{"formula": "ScAlN2", "sg": "P-4m2, tetragonal", "case": "+1.5% equibiaxial strain in (100)", "xc": "GGA-PBE", "average volume per atom [Å³/atom]": 13}
{"formula": "beta-tin", "sg": "I41/amd, tetragonal", "case": "+2.4% equibiaxial strain in (001)", "observed": "unstrained Sn (I41/amd): volume = 27.05 Å³/atom (diffraction)", "xc": "PET-OMAD-S (machine-learned potential)", "average volume per atom [Å³/atom]": 28}